Calculated properties

When the Ti-Ta-Cr compound TiTaCr [P3m1, trigonal] is calculated with r2SCAN, the average volume per atom is 15.8 Å^3/atom.
When the sodium gallium telluride Na₂Ga₂Te₃ [R32, rhombohedral] is calculated with r²SCANh, the average volume per atom is 30.4 Å^3/atom.
Experimentally, HfV2 (Fd-3m) has a volume of 16.97 Å³/atom (diffraction). When the Hf-V compound HfV₂ [I4₁/amd, tetragonal] (non-spin-polarized) is calculated with r2SCAN, the average volume per atom is 16.2 Å^3/atom.
As measured, MgF2 (P42/mnm) has a volume of 10.88 Å³/atom (diffraction). When rutile MgF2 [P42/mnm] is calculated with r²SCAN0, the average volume per atom is 10.6 Å^3/atom.
We ran r2SCAN on the nickel palladium thallium hydride NiPd₁₁Tl₄H₃ [I4̄m2, tetragonal] (non-spin-polarized) and found that its average volume per atom is 14.1 Å^3/atom.
When the Sc-Ni-Zn-Bi compound ScNiZn₃Bi₄ [P3, trigonal] is calculated with r²SCAN+rVV10, the average volume per atom is 23.2 Å^3/atom.
When LaAg (Pm-3m) is measured, the volume is 26.58 Å³/atom (diffraction). We ran r2SCAN on LaAg [P21/m] (no spin) and found that its average volume per atom is 28.6 Å^3/atom.
We ran r2SCAN on Ni3Pd3Si2B [P-62m] and found that its average volume per atom is 11.6 Å^3/atom.
We ran r²SCAN+rVV10 on the lanthanum magnesium arsenide LaMg₃As₃ [Pnnm, orthorhombic] and found that its average volume per atom is 25.2 Å^3/atom.
We ran r2SCAN on the strontium calcium scandium oxide SrCaSc₂O₅ [P2₁/m, monoclinic] and found that its average volume per atom is 12.8 Å^3/atom.
When YAl3N4 [I-42m] is calculated with r2SCAN, the average volume per atom is 12.1 Å^3/atom.
We ran r²SCAN+U on HfMoO4 [P21/c] and found that its average volume per atom is 11.9 Å^3/atom.
We ran r²SCAN+rVV10 on GeSeS [P1̄, triclinic] and found that its average volume per atom is 28.4 Å^3/atom.
We ran r²SCAN+U on FeZrO4 [P1] and found that its average volume per atom is 12.2 Å^3/atom.
When the niobium tungsten sulfide NbWS₅ [P2₁, monoclinic] is calculated with r²SCAN+rVV10, the average volume per atom is 19.4 Å^3/atom.
We ran r²SCAN+rVV10 on CsTlGe₂Te₃ [P2₁3, cubic] and found that its average volume per atom is 38.0 Å^3/atom.
We ran r2SCAN on the titanium manganese nitride Ti₁₂Mn₁₂N₅ [F4̄3m, cubic] and found that its average volume per atom is 12.7 Å^3/atom.
We ran r²SCAN+rVV10 on the tin ruthenium selenide Sn₂RuSe₆ [C2/m, monoclinic] and found that its average volume per atom is 24.4 Å^3/atom.
As measured, AuSn2 (Pbca) has a volume of 23.72 Å³/atom (diffraction). We ran r2SCAN on AuSn2 [Cmce] (no spin) and found that its average volume per atom is 24.6 Å^3/atom.
We ran r²SCAN+rVV10 on SbAs [R-3m] and found that its average volume per atom is 26.2 Å^3/atom.
We ran r²SCAN+U on Mg3MnFe4Mo4O16 [Cm] and found that its average volume per atom is 11.4 Å^3/atom.
When Ba2CuTaTe5 [Cmcm] is calculated with r2SCAN, the average volume per atom is 37.2 Å^3/atom.
We ran r²SCAN+rVV10 on Ta2SbO7 [P21] and found that its average volume per atom is 12.2 Å^3/atom.
We ran r2SCAN on nickel germanate (Ni₂GeO₄) [Fd3̄m, cubic] and found that its average volume per atom is 9.9 Å^3/atom.
We ran r2SCAN on the calcium titanium oxide Ca₃TiO₅ [Cc, monoclinic] (non-spin-polarized) and found that its average volume per atom is 13.0 Å^3/atom.
When Li₅Mg₃GeN₅ [P1, triclinic] is calculated with r2SCAN, the average volume per atom is 10.2 Å^3/atom.
When the rhenium ruthenium zinc phosphide Re₂RuZn₂P₃ [Pnma, orthorhombic] is calculated with r²SCAN+rVV10, the average volume per atom is 13.6 Å^3/atom.
When the Ti-Mo-Mn compound Ti₆Mo₂Mn₁₁ [P6̄m2, hexagonal] is calculated with r2SCAN, the average volume per atom is 14.2 Å^3/atom.
We ran r²SCAN+rVV10 on the niobium iron nickel arsenide NbFeNiAs [Cmcm, orthorhombic] and found that its average volume per atom is 13.9 Å^3/atom.
In experiments on VO(PO4) (Pnma), the volume is 11.87 Å³/atom (diffraction). We ran r2SCAN on beta-vanadyl phosphate and found that its average volume per atom is 11.9 Å^3/atom.
We ran r²SCAN+rVV10 on the gold tin oxide Au₂Sn₂O₃ [P1̄, triclinic] and found that its average volume per atom is 14.7 Å^3/atom.
When the lanthanum zirconium oxide LaZrO₂ [P4̄m2, tetragonal] is calculated with r2SCAN, the average volume per atom is 18.1 Å^3/atom.